First-principles data

Crystal, Space group, lab value, Method, Refractive index in r2SCAN, Birefringence in r2SCAN
Be4In5Ir3S16, P-1, -, "r2SCAN, on the structure from r2SCANh, of the electrons alone, at long wavelengths", 2.842, 0.179
chalcopyrite ZnSiAs2, I-42d, refractive index 3.1 (experimental value quoted from a compilation), "r2SCAN, on the structure from r2SCANh, of the electrons alone, at long wavelengths", 3.311, 0.030
Na2CdGeSe4, I-4, -, "r2SCAN, on the structure from HSEsol, of the electrons alone, at long wavelengths", 2.200, 0.029
LiY2CuSe4, R-3m, -, "r2SCAN, on the structure from r2SCAN, of the electrons alone", 2.698, 0.175
olivine-type magnesium thioaluminate, -, -, "r2SCAN, on the structure from HSEsol, of the electrons alone, at long wavelengths", 2.235, 0.107
Y2TaReN6, C2, -, "r2SCAN, on the structure from r2SCAN, of the electrons alone, at long wavelengths", 2.552, 0.151
copper(I) tetrathiophosphate, Pmn2_1, -, "r2SCAN, on the structure from HSE06, of the electrons alone, at long wavelengths", 2.862, 0.075
IrSeI, F-43m, -, "r2SCAN, on the structure from r2SCAN+D4, of the electrons alone", 2.999, 0.000